Computed values

TaSnS$_{3}$Se in Pm, monoclinic, two-dimensional structure, 2 layers by PBE => density of states within about 0.2 eV of the Fermi level 0.389 states/eV per atom
aluminum(III) oxide (Al$_{2}$O$_{3}$) in R$\bar{3}$, rhombohedral, neutral Al vacancy defect (site 3 of 3), 40-atom cell by SCAN => calculated widest gap near the Fermi level 5.777 eV, calculated gap between filled and empty levels 0.380 eV [measured: undoped Al2O3 (α (sapphire), R-3c): band gap 8.8 eV]
AgAl$_{4}$ in R$\bar{3}$m, rhombohedral, (10$\bar{1}$1) facet, 7.5 Å film by vdW-DF2 (remark: doubtful) => density of states within about 0.2 eV of the Fermi level 0.309 states/eV per atom
tetragonal caesium superoxide, (001) facet, 7.1 Å film by r2SCAN (remark: doubtful: it includes the strain energy of another functional's geometry) => surface energy 0.13 J/m2
Ru$_{2}$PtNi in Cm, monoclinic, (010) facet, 8.0 Å film by LDA => work function 5.06 eV
MgZnCd$_{3}$O$_{5}$ in Cm, monoclinic by SevenNet-0 (machine-learned potential) => volume 15.0 Å³/atom
In$_{2}$GaP$_{3}$ in P3m1, trigonal, (11$\bar{2}$0) facet, 10.1 Å film by PBEsol => calculated band gap 1.00 eV
Ga$_{2}$TeSe in P6$_{3}$mc, hexagonal, two-dimensional structure, 1 layer by HSE06@PBE => calculated smallest direct gap 1.988 eV [measured: GaTe0.5Se0.5 (alloy, monoclinic, C2/m): band gap 1.8 eV (nanostructure, photoluminescence)]
CdSnSb$_{2}$ in R3m, rhombohedral, neutral Cd-on-Sb antisite (next to 3 Cd and 1 Sn), 28-atom cell by PBEsol => density of states within about 0.4 eV of the Fermi level 0.230 states/eV per atom
W$_{3}$Ge$_{2}$Si$_{4}$ in Fmm2, orthorhombic, neutral Si vacancy defect (next to 5 Si and 5 W), 27-atom cell by PBEsol => density of states within about 0.4 eV of the Fermi level 0.336 states/eV per atom
purple plague (gold dialuminide), (110) facet, 10.7 Å film by PBEsol (remark: doubtful: it includes the strain energy of another functional's geometry) => surface energy 1.33 J/m2
Au$_{2}$CdInSn in P$\bar{6}$m2, hexagonal by PBEsol => lattice constant a 4.393 Å, lattice constant c 13.36 Å
Tl4Ga4Se2TeS5 in Pm by PET-OMAD-S (machine-learned potential) => highest zone-centre vibration of the computed cell 349.0 cm⁻¹
Zr$_{3}$Cu$_{2}$Zn in Fd$\bar{3}$m, cubic, neutral Cu-on-Zr antisite, 24-atom cell, from the pure elements by revTPSS (remark: doubtful: it includes the strain energy of another functional's geometry) => formation energy 0.54 eV
BaSrSbVO6 in Pm by LDA+U => density of states within about 0.4 eV of the Fermi level 0.109 states/eV per atom, spin polarisation near the Fermi level 59.43 %, largest spin moment on one atom 0.777 μB
FeGeNi$_{4}$O$_{8}$ in F$\bar{4}$3m, cubic by PBEsol (remark: not the ground state) => density of states within about 0.4 eV of the Fermi level 0.580 states/eV per atom, spin polarisation near the Fermi level 11.52 %, largest spin moment on one atom 3.739 μB